Calculated properties

Compound & Space group & experimental value & Method & Result \\
\hline
Rb$_2$Tl$_2$PbO$_6$ & #12 & - & r2SCAN meta-GGA & volume 18 Å³/atom \\
Cu$_2$SiS$_3$ & #36 & density 3.81 g/cm³ (high-temperature form); Cu2SiS3 (Cc): band gap 2.56 eV (powder) & HSE06 hybrid DFT & calculated lowest direct bandgap 2.73 eV; mass density 3.89 g/cc; decomposition energy (negative if stable) -28 meV atom⁻¹ \\